We ran SCAN0 on B8 MgTe (-1% strain applied along the [11̄00] axis) and found that its volume is 25.7 Å³ per atom. As measured, unstrained MgTe (P63mc) has a volume of 32.42 Å³/atom (diffraction).
When intermetallic SrAg₂Pt (Cmcm) is calculated with r2SCAN, the volume is 22.1 Å³ per atom.